Formula, Symmetry, Case, Functional, Remark, Result, expt.
Sc5MgAl4, #123, -, DFT (r2SCAN), -, ΔH_f -0.39 eV/atom, -
Ba7Sr16MgFe16N32, Pm, -, DFT (r2SCAN), -, crystallographic density D_x 4.60 g/cm³; energy relative to the most stable decomposition products 44 meV/atom; E_coh 4.44 eV/atom, -
Ca3C24F2, #191, -, r²SCAN+rVV10, -, shear modulus G 90 GPa; Young's modulus (Y) 224 GPa, -
Bi3Ga5O12, #15, -, r²SCAN+rVV10, -, magnetic moment 0.00 μB per atom, -
Ba3HSi5B7O24, P1, -, DFT (r2SCAN), -, crystallographic density D_x 3.60 g/cm³; energy relative to the most stable decomposition products 43 meV/atom; E_coh 6.40 eV/atom, -
Cd3I5, #156, "neutral Cd vacancy (V_Cd), Cd-rich conditions", r²SCAN+rVV10, -, defect formation energy 0.86 eV, -
Co4Ga, P-1, -, DFT (r2SCAN), -, atomic volume 11.4 Å³/atom, -
MgNb2O6, #141, "ion: O, by: vacancy, directions: 1", "HSE06 (on a learned potential's structures, which DFT didn't relax again where its forces were small, with any size correction from that potential's own relaxations, and in HSE06's lattice)", here with no correction for the supercell's size, HSE06 migration energy for vacancy-mediated O diffusion along the most favorable pathway 0.33 eV, -
Zr3Be4Bi2, #164, -, r²SCAN+rVV10, -, atomic volume 18.4 Å³/atom, -
Zr3Au4Sn4, #121, temperature: 300, DFT (r2SCAN), -, c-axis lattice thermal conductivity at 300 K from the Boltzmann transport equation with r2SCAN 6.16 W/m-K, -
LiAlGeTe4, #82, -, r²SCAN+rVV10, -, magnetic moment 0.00 μB per atom, -
MgBe2Te3, #9, -, HSEsol, -, ΔH_f -0.63 eV/atom, -
GaAlN2, #33, -, hybrid DFT (HSE06), -, atomic volume 10.9 Å³/atom, -
Mg2TiRu2, #139, -, DFT (r2SCAN), -, ΔH_f -0.31 eV/atom, -
LaSe2, P21/c, -, hybrid DFT (HSE06), -, theoretical VBM–CBM gap 0.76 eV, "LaSe2 (P21/c): band gap 1.06 eV (film, optical transmission)"
ScHf2NbCo8, R3m, -, DFT (r2SCAN), -, crystallographic density D_x 9.96 g/cm³; energy relative to the most stable decomposition products 43 meV/atom; E_coh 5.29 eV/atom; N(E_F) 0.70 per eV per atom, -
Ta2In2C(0001) surface, #194, -, DFT (r2SCAN), -, γ_surf 1.13 J/m2, -
Na2Ba4O5(211) surface, #2, -, band alignment in G0W0 (on r²SCAN's bands), -, ionisation potential of the most stable crystal face from one-shot GW 4.41 eV; E_vac − E_CBM (G_0W_0) -0.35 eV, -
RbSc2Hf5N8, #164, -, DFT (r2SCAN), -, magnetic moment 0.00 μB per atom, -
MnFeSb, #216, -, DFT (r2SCAN), -, crystallographic density D_x 7.11 g/cm³; energy relative to the most stable decomposition products 169 meV/atom; E_coh 3.47 eV/atom; N(E_F) 0.42 per eV per atom, -
monoclinic Nb6C5, C2/m, (11-2) surface, DFT (r2SCAN), -, work function 3.68 eV, -
Ca4Si3B21, Cmmm, -, DFT (r2SCAN), -, shear modulus G 79 GPa; Young's modulus (Y) 197 GPa, -
ZnTaN2, #160, -, DFT (r2SCAN), the magnetic order is undecided, maximum local magnetic moment 0.23 μB; magnetic polarization J 0.18 T; unsigned degree of spin polarisation at E_F 69 %; energetic preference for ferromagnetism over the lowest-lying alternative ordering 4.6 meV per magnetic atom, -
MoGeSi, P4/nmm, -, DFT (r2SCAN), -, ΔH_f -0.27 eV/atom, -
NbCuAg(001) surface, #67, -, DFT (r2SCAN), -, γ_surf 0.81 J/m2, -
Tl4TiO4, #82, -, hybrid DFT (HSE06), -, theoretical VBM–CBM gap 2.46 eV, -
Tl2Co2O7, #227, -, DFT (r2SCAN), -, atomic volume 10.7 Å³/atom, -
BaSrO2, #166, "put: acceptor, on: cation, density: 19, kelvin: 700, level: hse06-edges", "py-sc-fermi, on r²SCAN's energies with HSE06's band edges", -, log₁₀ of the hole density p (cm⁻³) at 700 K 15.3; Fermi level relative to the VBM at 700 K 0.82 eV, -
CaMgInSiAs, #156, -, hybrid DFT (HSE06), -, theoretical smallest direct gap 1.18 eV, -
Cd(OH)Cl, #164, -, r²SCAN+rVV10, -, bulk modulus 34 GPa, -
MgHf, #187, face: (0 0 1), r²SCAN+rVV10, -, surface energy weighted by Wulff facet area fractions 1.37 J/m2; largest {hkl} Wulff area fraction 30 %; particle flatness (Wulff model) 1.33; elongation of the equilibrium morphology 1; equilibrium crystal shape (ECS) sphericity Ψ 0.93; 5 nm particle formation energy 0.284 eV/atom, -
Ag2MgSnSe4, #121, -, r²SCAN+rVV10, -, crystallographic density D_x 5.19 g/cm³; energy relative to the most stable decomposition products 32 meV/atom; E_coh 3.35 eV/atom, -